compound & symmetry & case & method & result & observed \\
\hline
tetragonal Ba$_{2}$SrNSb & #123 & - & optPBE-vdW & G$_{VRH}$ 29.61 GPa; Young's modulus (Voigt–Reuss–Hill average) 71.59 GPa; elastic modulus C$_{11}$ 79.87 GPa; elastic modulus C$_{12}$ 18.78 GPa; elastic modulus C$_{13}$ 21.53 GPa; elastic modulus C$_{33}$ 86.07 GPa & - \\
cubic perovskite BaNbO$_{3}$ & - & - & SevenNet-0 (machine-learned potential) & frequency of the lowest Γ-point optical mode (negative values denote imaginary frequencies) 115.3 1/cm & - \\
trigonal GaAl$_{2}$N$_{2}$P & #156 & -2.25% uniaxial strain along [11-20], other dimensions held & DFT-r2SCAN & nearest-neighbor distance averaged over all atoms 1.978 Å; minimum distance from Ga to its nearest neighbors 1.957 Å; maximum first-shell Ga–neighbour separation r$_{max}$ 2.021 Å & - \\
tetragonal PbMgK$_{2}$Te$_{4}$ & I$\bar{4}$2m, #121 & - & DFT-HSE06 & average volume per atom 35.4 Å3/atom & - \\
hexagonal TaAuCo & #194 & - & DFT-PBEsol & bulk modulus K 234 GPa & - \\
cubic MnGa$_{4}$ & #229 & - & DFT (LDA) & average DOS within approximately ±0.4 eV of the Fermi level 0.517 states/eV per atom; max. atomic spin moment m$_{s}$ 0.895 Bohr magnetons & ordered moment 0.8 μB (for Mn, at 1.5 K, by neutron powder diffraction, on a polycrystal) \\
tetragonal PbHg$_{2}$MgTe$_{4}$ & #82 & - & PET-MAD-S 1.6 (machine-learned potential) & average volume per atom 38.0 Å3/atom & - \\
tetragonal KAgH$_{2}$F$_{4}$ & #97 & - & DFT-r2SCAN & average volume per atom 12.0 Å3/atom & - \\